Na3SnSi3O9F (C2/m): theory against experiment

Volume. Calculations give 13.16 Å³/atom with r2SCAN. Experiment gives 13.11 Å³/atom (273 K, diffraction).